Q: What does PBEsol give for ordered Ta0.5Nb0.5Co3 in Pmm2, orthorhombic?
A: The theoretical band gap Eg is 0.00 eV.

Q: What does HSE06+D3 give for ordered Ga0.5Sc0.5N in P-3m1, trigonal (at the lattice parameters of GaAlN2)?
A: The theoretical band gap Eg is 3.41 eV.

Q: What does AM05 give for Ag2Cu5 in R-3m?
A: The theoretical band gap Eg is 0.00 eV.

Task: estimate the PBEsol result for In3GaAs4 in Amm2 (+1.5% biaxial strain in the (001) plane).
Answer: theoretical band gap Eg 0.00 eV
When unstrained In3GaAs4 (alloy, F-43m) is measured, the band gap is 0.57 eV (13 K, photoluminescence).

Q: What does HSE06 give for K2AuCuSe2 (potassium gold copper selenide) in C2/m, monoclinic (at the lattice parameters of Rb2AuCuSe2)?
A: The theoretical band gap Eg is 2.29 eV.

Task: estimate the HSEsol result for Hf3ScBi2As2 (hafnium scandium bismuth arsenide) in P3m1, trigonal.
Answer: theoretical band gap Eg 0.00 eV

Q: What does HSE06 give for TiRuAl2 intermetallic in F-43m, cubic (+0.75% (111) biaxial strain)?
A: The theoretical band gap Eg is 0.79 eV.

Task: estimate the HSE06 result for MgMnCoPt intermetallic in P-43m, cubic.
Answer: theoretical band gap Eg 0.00 eV